Computed values

formula & symmetry & case & method & remark & result & observed \\
\hline
Ru4Rh5 & I4/mmm & - & PET-OMAD-S (machine-learned potential) & - & formation energy 0.0 eV atom⁻¹ & - \\
IrGaAl4 & Fddd & Ru substituting for Ir, 1 in 4 & vdW-DF2 & - & DOS near E_F (about ±0.4 eV) 0.343 states/eV per atom & - \\
triclinic Ag3C4CuN4O4 & P-1 & - & HSE06+D3(BJ) & - & energy at which optical absorption first reaches 10 per micrometre 3.947 eV; R(589 nm) 13.33 %; index of refraction n for 589 nm light 2.150; extinction coefficient at 589 nm 0.000; index of refraction n for 193 nm light 1.920; extinction coefficient at 193 nm 1.646 & - \\
Cu2Ga2S3Te & C2 & Pb substituting for Ga, 1 in 8 & r²SCAN & - & energy of substitution 1.6 eV & - \\
trigonal Ga2Hf6N & P-3m1 & - & r2SCAN+D3(BJ) & - & formation energy -0.6 eV atom⁻¹ & - \\
orthorhombic Ba3In2Sn3 & Cmcm & Cd dopant on a Sn site (Cd_Sn) (9-fold site), Cd doping level: 16.7% & HSE12s & - & DOS near E_F (about ±0.4 eV) 0.359 states/eV per atom & - \\
monoclinic FeP4Ru (110) surface & P2/m & 4.9 Å thick & r²SCAN & - & average nearest-neighbor distance ⟨d_NN⟩ 2.237 angstrom; distance between the top and bottom atomic planes of the slab 3.027 angstrom; shortest nearest-neighbor distance 2.189 angstrom & - \\
zinc-blende MgSe & F-43m & Cd dopant on a Mg site (Cd_Mg), sublattice concentration 1/27 & AM05 & doubtful: it includes the strain energy of another functional's geometry & energy of substitution 1.3 eV & - \\
CoPdNi & C2/m & (100) surface, 21.3 Å film & HSE & - & workfunction 4.4 eV & - \\
chalcopyrite MgSiP2 & I-42d & - & DD-PBE0 & - & theoretical largest gap near E_F 2.022 eV; theoretical energy separation between the highest filled and lowest empty states 2.022 eV & band gap = 2.34 eV (chalcopyrite, UV-vis-NIR transmittance) \\
SrH2PbO2Br2 & Cm & (010) surface, 8.1 Å film & HSE & - & electron affinity χ 2.1 eV & - \\
tetragonal As2ScY2 & P4/mbm & neutral As interstitial (As_i), 30-atom simulation cell & r²SCAN & - & maximum change in position of a host atom 0.440 angstrom & - \\
hexagonal Al3PdTa2 (10-10) surface & P6_3/mmc & 13.4 Å thick & HSE & doubtful: it includes the strain energy of another functional's geometry & specific surface energy 2.3 J/m² & - \\
hexagonal Ag4Mg6Y & P-6m2 & - & HSEsol & - & DOS near E_F (about ±0.4 eV) 0.364 states/eV per atom & - \\
orthorhombic InMo5V6 & Immm & - & SevenNet-l3i5 (machine-learned potential) & - & elastic-constant Debye temperature T_D 309.8 K & - \\
Hf2Nb2C3 & C2/m & - & HSE & doubtful: it includes the strain energy of another functional's geometry & formation energy -0.9 eV atom⁻¹ & - \\
monoclinic La3Pt8Y & Cm & Hf dopant on a La site (Hf_La) (next to 4 La and 12 Pt), sublattice concentration 1/9 & r²SCAN & doubtful: the average over energy may be far from the value at the Fermi level itself, and can even change the other way & DOS near E_F (about ±0.4 eV) 0.485 states/eV per atom & - \\
B2 IrAl & Pm-3m & Pb substituting for Al, 12.5% Pb & SCAN & - & DOS near E_F (about ±0.4 eV) 0.548 states/eV per atom & - \\
ZrTaMo2S8 & Pmm2 & Bi substituting for Mo (site 1 of 2), 1 in 4 & r2SCAN+SOC & doubtful: it includes the strain energy of another functional's geometry & energy of substitution 4.2 eV & - \\
tetragonal AgAlMg2S4 & I-42m & Cu dopant on a Mg site (Cu_Mg), sublattice concentration 1/10 & DD-RSH-CAM & - & theoretical energy separation between the highest filled and lowest empty states 4.183 eV; net spin magnetisation per cell 1 Bohr magnetons; largest atomic spin magnetic moment 0.882 Bohr magnetons & - \\
orthorhombic CdS2Se3Zn4 (100) surface & Imm2 & 5.9 Å thick & HSE & - & specific surface energy 0.4 J/m² & - \\
tetragonal NdSbTe & P4/nmm & - & GGA-PBEsol & - & DOS near E_F (about ±0.2 eV) 1.207 states/eV per atom; degree of spin polarisation around E_F 85.11 %; largest atomic spin magnetic moment 2.963 Bohr magnetons & ordered moment = 1.7 μB (for Nd, 1.8 K, neutron powder diffraction) \\
K2HgGeSe4 & I-42m & (100) surface, 7.9 Å film & vdW-DF3-opt1 & doubtful: it includes the strain energy of another functional's geometry & specific surface energy 0.3 J/m² & - \\
orthorhombic Ca2IrRuSn4 & Amm2 & Hf dopant on a Ca site (Hf_Ca) (next to 3 Ir and 10 Sn), sublattice concentration 1/8 & DFT-LDA & doubtful: it includes the strain energy of another functional's geometry & energy of substitution 1.1 eV & - \\